Simulation summary

WGeSi in Cmcm, orthorhombic; RPBE (remark: doubtful); mean density of states in a window of roughly ±0.2 eV centred on E$_F$ 0.169 states/eV per atom
SiGe in P3m1, trigonal, P = 3 GPa; Tersoff (force field); frequency of the lowest Γ-point optical mode (negative values denote imaginary frequencies) 86.18 1/cm
gamma-trisilicon tetranitride in Fd-3m, cubic, biaxially strained by +0.8% in the (110) plane; DFT (r2SCAN); density ρ 3.978 g/cm³; mean nearest-neighbour (NN) spacing 1.810 angstrom; shortest Si nearest-neighbour distance 1.777 angstrom; largest Si–ligand distance in the first coordination shell 1.891 angstrom; lattice strain Δd/d$_0$ of the (110) planes -0.228 % [measured: unstrained Si3N4 (cubic spinel, Fd-3m): density = 4 g/cm³ (X-ray density, X-ray diffraction)]
B$_6$N$_5$As in Cm, monoclinic; AM05; m$_h$* (harmonic average over directions) 0.293 mₑ
MnCuTe$_2$ in P-3m1, trigonal; DFT (PBE) (remark: doubtful); mean Fermi speed 4.759 10⁵ m/s; near-E$_F$ spin polarization 21.49 %
Ta$_2$IrCo$_5$ in Amm2, orthorhombic; DFT (r2SCAN) (remark: doubtful: it includes the strain energy of another functional's geometry); ΔH$_f$ -0.2 eV atom⁻¹
orthorhombic disilver sulfate; hybrid DFT (HSE06); calculated E$_g$ 2.9 eV [measured: optical gap = 3.86 eV (at room temperature, by diffuse reflectance, on a polycrystalline sample)]
PtGeSb$_2$Te$_5$ in P3m1, trigonal, biaxially strained by -0.75% in the (0001) plane; rev-vdW-DF2; average volume per atom 28 Å3/atom
tetragonal CuZr$_2$; PET-OMAD-S (machine-learned potential); average volume per atom 19 Å3/atom [measured: volume = 19.33 Å³/atom (diffraction)]
chromic fluoride in R-3c, rhombohedral, biaxially strained by +1.2% in the (0001) plane; PBEsol+U; net magnetic moment μ 0.8 μ_B/atom
W$_3$CrFe$_8$ in P3m1, trigonal; SevenNet-0 (machine-learned potential); frequency of the lowest Γ-point optical mode (negative values denote imaginary frequencies) 80.02 1/cm
Pb$_2$FeNbO$_6$ in Pmm2, orthorhombic, antiferromagnetic order between adjacent (001) planes; DFT (PBEsol); a-axis length 3.923 angstrom; b-axis lattice constant 8.040 angstrom; c 4.057 angstrom; density ρ 8.554 g/cm³; mean nearest-neighbour (NN) spacing 2.029 angstrom [measured: PbNb0.5Fe0.5O3 (alloy, rhombohedral perovskite, R3m): density = 8.47 g/cm³ (ceramic, 298 K, X-ray density, X-ray diffraction)]
Ti$_3$Bi in P6$_3$/mmc, hexagonal; DFT (r2SCAN); a-axis length 5.951 angstrom; c 4.831 angstrom; density ρ 7.905 g/cm³; mean nearest-neighbour (NN) spacing 2.878 angstrom
Ba$_3$Ti$_2$SnO$_9$ in Cmm2, orthorhombic; DFT (PBEsol) (remark: doubtful); m$_h$* (harmonic average over directions) 1.095 mₑ
TiSnS$_3$Te in P3m1, trigonal, biaxially strained by -0.5% in the (0001) plane; DFT (LDA); strain energy per atom 0.607 meV/atom; mean in-plane stress σ$_∥$ (positive = tensile) -0.767 GPa
Mg4ZrSnO8 in P2/m; MACE-MPA-0+D3(BJ) (machine-learned potential); frequency of the lowest Γ-point optical mode (negative values denote imaginary frequencies) 98.68 1/cm
Rb$_2$AgInBr$_6$ in Fm-3m, cubic, +2.4% biaxial strain parallel to (001), zero out-of-plane strain; DFT (PBEsol); mean nearest-neighbour (NN) spacing 2.938 angstrom; shortest Br nearest-neighbour distance 2.701 angstrom; largest Br–ligand distance in the first coordination shell 2.858 angstrom
TaTi$_3$Si$_2$Ge$_2$ in Pmmm, orthorhombic; LDA (VWN); mean density of states in a window of roughly ±0.2 eV centred on E$_F$ 0.625 states/eV per atom
WCoNi2 in Pmmm; rev-vdW-DF2 (remark: not the ground state); mean density of states in a window of roughly ±0.4 eV centred on E$_F$ 1.218 states/eV per atom; highest spin magnetic moment among all atomic sites 0.468 Bohr magnetons
Li2IrReO6 in R-3; revTPSS (remark: doubtful: it includes the strain energy of another functional's geometry); ΔH$_f$ -1.4 eV atom⁻¹
WMo3Se8 in Pmm2, -0.75% biaxial strain in the (010) plane; GFN1-xTB (tight binding) (remark: doubtful: it relaxed to a cell whose proportions differ from the given one's by over 8%); electron effective mass 0.83 mₑ
η-Cu2In in P63/mmc; DFT (PBEsol); average volume per atom 15 Å3/atom
W4S5Se3 in P3m1, -1% biaxial strain in the (0001) plane; PBE+D3(BJ); m$_h$* (harmonic average over directions) 1.044 mₑ; strain energy per atom 3.232 meV/atom; mean in-plane stress σ$_∥$ (positive = tensile) -2.809 GPa
In$_2$PAs in P-4m2, tetragonal; DFT (LDA); average volume per atom 26 Å3/atom
ZrCo$_6$Ge$_6$ in P6/mmm, hexagonal; DFT (PBEsol); average volume per atom 13 Å3/atom [measured: volume = 13.32 Å³/atom (diffraction)]
sodium metaniobate in R3m, rhombohedral; DFT (PBEsol); electron effective mass 0.68 mₑ
LuCo$_4$P$_4$ in P4$_2$/nmc, tetragonal; DFT (PBE); highest spin magnetic moment among all atomic sites 0.000 Bohr magnetons
ScInAlGaN4 in Imma, +0.8% biaxial strain in the (010) plane; DFT (PBEsol); electron effective mass 0.23 mₑ
MgZnF$_4$ in Cmmm, orthorhombic, +0.8% axial strain in the [010] direction; DFT (LDA); a-axis length 6.476 angstrom; b-axis lattice constant 6.558 angstrom; c 3.038 angstrom; density ρ 4.265 g/cm³; mean nearest-neighbour (NN) spacing 1.971 angstrom; shortest Mg nearest-neighbour distance 1.966 angstrom
Fe$_2$Ni in Fd-3m, cubic; DFT (PBEsol); mean density of states in a window of roughly ±0.2 eV centred on E$_F$ 0.867 states/eV per atom; near-E$_F$ spin polarization -32.03 %; highest spin magnetic moment among all atomic sites 1.944 Bohr magnetons
La$_2$I$_3$Br$_3$ in P-6, hexagonal, -3% biaxial strain parallel to (11-20), zero out-of-plane strain; DFT (PBEsol); calculated direct band gap 2.432 eV
InGaSe2, sheet, -1.6% uniaxial strain in its plane, at right angles to a shortest lattice vector; DFT (PBE); frequency of the lowest Γ-point optical mode (negative values denote imaginary frequencies) 44.19 1/cm